1. Sm₂Te₃ (No. 62): r²SCAN+rVV10 elastic constant (C44) 35.9 GPa, elastic constant (C55) 28.3 GPa, elastic constant (C66) 33.0 GPa
2. Ir4Ga8B (I41/acd): r2SCAN volume 14.8 Å³/atom; vs experimental value: volume = 14.76 Å³/atom (diffraction)
3. C₇H₆ClNO₅ (No. 4): HSE06 calculated band gap 4.92 eV
4. Rh₄Zn₂InGa (No. 123): r2SCAN electrons per atom (filled shells, Rh 4d) 8.6, band centre from the Fermi level (filled shells, Rh 4d) -2.24 eV, electrons per atom (filled shells, Zn 3d) 10, band centre from the Fermi level (filled shells, Zn 3d) -7.05 eV, electrons per atom (filled shells, In 5s) 1.1, band centre from the Fermi level (filled shells, In 5s) -6.63 eV